DFT results

[r2SCAN] hexagonal TaPd3 in #194: enthalpy of formation = -0.45 eV atom⁻¹ [experimental value: TaPd3 (I4/mmm): formation enthalpy = -144.4 kJ/mol, or -0.3742 eV/atom (direct synthesis calorimetry at 1473 K)]
[HSE06] tetragonal B2CSe in #122: E_onset (α = 10 μm⁻¹) = 4.911 eV, R(589 nm) = 22.47 %, 589 nm refractive index = 2.803, extinction coefficient κ (λ = 589 nm) = 0.001, 193 nm refractive index = 4.569, extinction coefficient κ (λ = 193 nm) = 1.497
[LDA] monoclinic Cu3Ag4AuAl in #8 (remark: doubtful: it includes the strain energy of another functional's geometry): enthalpy of formation = 0.00 eV atom⁻¹
[PBEsol] tetragonal Pt12GaSn3 in #123, palladium dopant on a platinum site (site 2 of 5), 1 of 24 replaced: substitutional energy = -0.26 eV
[r2SCAN] tetragonal Cu6MnO8 in #139, lithium dopant on a copper site, 1 of 12 replaced: lattice parameter a = 6.379 Å, unit-cell parameter c = 9.038 Å, mean distance between the dopant and its 4 nearest neighbours = 2.021 Å, lattice volume change on a per-atom basis = -0.619 %
[r²SCAN+rVV10] Nb4Pt5Sn5 in P1, Zn substituting for Pt (7-fold site), 1 in 10: cell spin magnetic moment = 2 Bohr magnetons, largest single-site spin moment (m_max) = 0.566 Bohr magnetons
[optPBE-vdW] tetragonal BaCa6Mg2 in #123, neutral xenon interstitial, 36-atom cell, chemical potentials of the pure elements (remark: doubtful: it includes the strain energy of another functional's geometry): energy of formation = 2.06 eV
[r²SCAN+D3(BJ)] orthorhombic TiPdSi in #62: volume per atom = 14.4 Å³/atom
[r²SCAN+rVV10] tetragonal RhCu5 (110) in #123, film thickness 7.3 Å (remark: doubtful): electronic density of states near the Fermi level (within about 0.2 eV) = 0.794 states/eV per atom
[r2SCAN] KLiCu2Br4 in I222, Na substituting for Li, 1 in 4: lattice parameter a = 6.891 Å, unit-cell parameter b = 7.867 Å, unit-cell parameter c = 8.368 Å, mean distance between the dopant and its 4 nearest neighbours = 2.787 Å, lattice volume change on a per-atom basis = 1.828 %
[HSE06] tetragonal LaPd2GeSb (110) in #129, film thickness 6.7 Å: theoretical band gap = 0.00 eV
[r2SCAN] tetragonal TiCoCu in #129, palladium dopant on a copper site, 1 of 8 replaced (remark: doubtful: it includes the strain energy of another functional's geometry): substitutional energy = -1.16 eV
[revTPSS] cubic Rb2ReBr6 (111) in #225, film thickness 12.1 Å (remark: not the ground state): magnetization M = 0.33 μ_B/atom
[HISS] tetragonal Ba5AgZn4 (110) in #123, film thickness 5.7 Å: theoretical band gap = 0.00 eV
[r2SCAN] monoclinic Ga6AlN7 in #8, neutral missing gallium atom (site 1 of 6), 28-atom cell, chemical potentials of the pure elements: energy of formation = 7.39 eV
[SCAN+rVV10] orthorhombic PtSbSe (010) in #31, film thickness 10.3 Å: electronic density of states near the Fermi level (within about 0.2 eV) = 0.676 states/eV per atom
[LDA] tetragonal VPd in #123: electronic density of states near the Fermi level (within about 0.2 eV) = 0.942 states/eV per atom, Fermi velocity averaged over the Fermi surface = 3.833 10⁵ m/s
[PBEsol] hexagonal Y2PtSi3 in #191, zirconium dopant on an yttrium site (next to 12 Si), 1 of 8 replaced: electronic density of states near the Fermi level (within about 0.4 eV) = 0.328 states/eV per atom
[PBEsol] BaRhBiO6 in P312, (11-20) surface, 5.4 Å film: ionization potential (IP) = 5.99 eV
[r2SCAN] monoclinic PtPd3P (100) in #12, film thickness 10.9 Å: surface energy = 1.48 J/m²
[SCAN] cubic BaPbZr2O6 in #225 (remark: doubtful): harmonic average of the effective mass of holes over crystal directions = 1.579 mₑ
[HSE06] orthorhombic Y3Au2Zn3 (010) in #63, film thickness 10.3 Å: WF = 3.11 eV
[HSE06] Ca4Pt3 in R-3m, (10-11) surface, 12.4 Å film: WF = 2.61 eV
[r2SCAN] Ba2Au2SnAs in P-6m2, (11-20) surface, 6.9 Å film: WF = 3.34 eV
[GW (G0W0 from r²SCAN)] CdSiP2 chalcopyrite: theoretical band gap = 2.02 eV [experimental value: band gap = 2.2 eV]
[r²SCAN+D3(BJ)] orthorhombic K3Cu2O4 in #63, neutral missing potassium atom (6-fold site), 36-atom cell, chemical potentials of the pure elements (remark: doubtful: it includes the strain energy of another functional's geometry): energy of formation = 2.42 eV
[r2SCAN] KRb5Au2Br4 in C2/m (remark: doubtful): harmonic average of the effective mass of holes over crystal directions = 2.612 mₑ
[r²SCAN+SOC] tetragonal Y2ScTe2 (101) in #127, film thickness 12.4 Å: electronic density of states near the Fermi level (within about 0.2 eV) = 0.932 states/eV per atom
[HSE06] Ta4CN in C2/m: electronic density of states near the Fermi level (within about 0.4 eV) = 0.330 states/eV per atom
[HSE06+D3(BJ)] monoclinic PdGeSe4 in #10, 2D sheet, number of layers: 1: theoretical direct gap Eg,dir = 1.221 eV
[PBEsol+DMFT] Mn2Hg5, (100) film, about 10 Å thick, with Cd for the outermost Hg: largest local d moment surviving at long times in the paramagnet = 3.727 Bohr magnetons, largest equal-time local magnetic moment of any d shell = 3.796 Bohr magnetons
[PET-OMat-S (machine-learned potential)] orthorhombic Ta6W5Ru in #71, neutral antisite ruthenium on the tungsten sublattice (site 3 of 3), 24-atom cell, chemical potentials of the pure elements: energy of formation = -0.89 eV